KCrS2O8 (P-3) | WC | magnetic moment 0.25 μB/atom [experimental value: saturation moment per atom 0.25 μB (powder, 1.8 K, magnetisation against field)]
TaCu (Pm-3m) | DFT-PBEsol | Poisson's ratio (Hill average) 0.410
Ni3S4 (C2/m), on the lattice of Ni3Se4 | revTPSS | density of states within about 0.2 eV of the Fermi level 0.705 states/eV per atom
BaCaRuInO6 (F-43m) | SCAN (remark: not the ground state) | magnetic moment 0.30 μB/atom